{"formula": "Cd₂Sn₂HgTe₅", "sg": "P1̄, triclinic", "xc": "vdW-DF2", "electronic density of states near the Fermi level (within about 0.4 eV) [states/eV per atom]": 0.287}
{"formula": "ordered Mg₀.₅Cd₀.₅S", "sg": "P3̄m1, trigonal", "xc": "HSE", "cell volume per atom [Å3/atom]": 19}
{"formula": "TiTaNbN₃", "sg": "P3m1, trigonal", "case": "under 9 GPa", "xc": "r²SCAN", "ΔV/V0 [%]": -2.644}
{"formula": "Mg₂Ni₂Si₃", "sg": "C2/m, monoclinic", "case": "+2% uniaxial deformation along [100]", "xc": "rSCAN", "electronic density of states near the Fermi level (within about 0.2 eV) [states/eV per atom]": 0.283}
{"formula": "Nb₂W₃Pt", "sg": "Cmmm, orthorhombic", "xc": "r²SCAN", "electronic density of states near the Fermi level (within about 0.2 eV) [states/eV per atom]": 0.961}
{"formula": "Ca₂Ir₃As₄", "sg": "P4mm, tetragonal", "case": "-1.5% uniaxial deformation along [001]", "xc": "r²SCAN", "electronic density of states near the Fermi level (within about 0.2 eV) [states/eV per atom]": 0.351, "strain energy per atom [meV/atom]": 1.485, "uniaxial stress (tension positive) [GPa]": -1.772}
{"formula": "Pd₂AuMg", "sg": "P4₂/mmc, tetragonal", "case": "+0.5% uniaxial deformation along [110]", "xc": "r²SCAN", "average Poisson strain [%]": -0.168}
{"formula": "Ag5Pd3", "sg": "P2/m", "xc": "MACE-MPA-0 (machine-learned potential)", "Voigt–Reuss–Hill shear modulus [GPa]": 37.39, "E_Hill [GPa]": 100.4, "Poisson's ratio from the Hill-averaged bulk and shear moduli": 0.343, "longitudinal wave speed cL in a polycrystal [km s⁻¹]": 3.847, "polycrystalline transverse sound velocity [km s⁻¹]": 1.883, "θD from the mean sound velocity [K]": 245.3}
{"formula": "Li2HAsS4", "sg": "P1", "xc": "r²SCAN", "cell volume per atom [Å3/atom]": 20}
{"formula": "YCrGa₅", "sg": "P4/mmm, tetragonal", "case": "FM ordering", "xc": "r²SCAN", "enthalpy of formation [eV/atom]": -0.4}
{"formula": "La₆GeSb₂", "sg": "Amm2, orthorhombic", "xc": "GGA-PBEsol", "calculated energy band gap [eV]": 0.0}
{"formula": "TiRhPtCu", "sg": "Pmmm, orthorhombic", "case": "under 6 GPa", "xc": "SG4", "cell volume per atom [Å3/atom]": 13}
{"formula": "PtAuAg₂", "sg": "R3̄m, rhombohedral", "case": "+2.4% uniaxial deformation along [0001]", "xc": "PET-MAD-S 1.6 (machine-learned potential)", "strain energy per atom [meV/atom]": 4.127, "uniaxial stress (tension positive) [GPa]": 3.282}
{"formula": "MoMnIrGe", "sg": "F-43m", "case": "-1% uniaxial strain along [001]", "xc": "GGA-PBEsol", "remark": "doubtful", "electronic density of states near the Fermi level (within about 0.2 eV) [states/eV per atom]": 0.334, "average band velocity magnitude at EF [10⁵ m/s]": 3.401, "spin polarization near EF [%]": 44.66, "maximum spin magnetic moment on a single atom [μB]": 2.626, "magnetocrystalline anisotropy energy E_MCA (positive favors an easy axis) [meV/atom]": -0.035, "MAE per unit volume (positive for easy-axis anisotropy) [MJ/m³]": -0.414}
{"formula": "MoAu3Ni", "sg": "C2/c", "xc": "GGA-PBEsol", "electronic density of states near the Fermi level (within about 0.2 eV) [states/eV per atom]": 0.846}
{"formula": "Ba3P2O8", "sg": "R-3m", "xc": "HSE12s", "calculated energy band gap [eV]": 7.3}
{"formula": "germanium monosulfide", "sg": "P2₁/m, monoclinic", "xc": "r2SCAN+rVV10", "cell volume per atom [Å3/atom]": 21, "measured": "GeS (Pnma): volume = 20.48 Å³/atom (diffraction)"}
{"formula": "YbBiO₂", "sg": "R3̄m, rhombohedral", "xc": "r²SCAN", "electronic density of states near the Fermi level (within about 0.2 eV) [states/eV per atom]": 0.258, "average band velocity magnitude at EF [10⁵ m/s]": 5.742}
{"formula": "KRbCd₂Ir₂Cl₁₂", "sg": "C2, monoclinic", "xc": "r²SCAN", "remark": "doubtful", "electron band mass [mₑ]": 4.28}
{"formula": "MnAgIn₂Te₄", "sg": "I4̄2m, tetragonal", "xc": "GGA-PBEsol", "enthalpy of formation [eV/atom]": -0.1}
{"formula": "Pb₂S₃", "sg": "P2₁/c, monoclinic", "case": "under 0.5 GPa", "xc": "r²SCAN", "remark": "doubtful: the gap is so narrow that the bands may be crossed or inverted", "calculated energy band gap [eV]": 0.1}
{"formula": "Fe5Tl", "sg": "P4/mmm", "xc": "optPBE-vdW", "enthalpy of formation [eV/atom]": 0.3}
{"formula": "ZrAuSn", "sg": "P6̄m2, hexagonal", "xc": "WC", "remark": "doubtful: it includes the strain energy of another functional's geometry", "structural energy difference relative to the Pnma form [meV/atom]": 18.88}
{"formula": "CdHg4S2Se3", "sg": "Imm2", "xc": "PET-OMAD-S (machine-learned potential)", "lowest zone-center optical phonon frequency (negative if imaginary) [1/cm]": 16.04}